First-principles data

## MgZnSe2 (P3m1)
mBJ results
computed smallest direct gap: 3.098 eV

## rutile MgF2 (P42/mnm), +2% uniaxial strain along [001]
HSE06 results
computed smallest direct gap: 9.232 eV
experiment: unstrained MgF2 (P42/mnm): band gap 12.0 eV

## AlB2-type MgB2, -2.4% equibiaxial strain in (11-20)
PBE results
density of states within about 0.2 eV of the Fermi level: 0.228 states/eV per atom
mean Fermi velocity: 8.486 10⁵ m/s
Drude plasma energy (mean over directions): 7.253 eV
resistivity times mean free path, ρλ (mean over directions): 8.665 10⁻¹⁶ Ω m²
energy relative to the unstrained cell: 13.79 meV/atom
mean in-plane stress, positive in tension: -10.06 GPa
experiment: unstrained MgB2 (P6/mmm): plasma energy 6.3 eV (in the basal plane, 295 K, ellipsometry and reflectivity)

## B1 ZnSe
PBE+D3 results
formation energy: -0.4 eV/atom
experiment: ZnSe (F-43m): formation enthalpy -163 kJ/mol (298 K)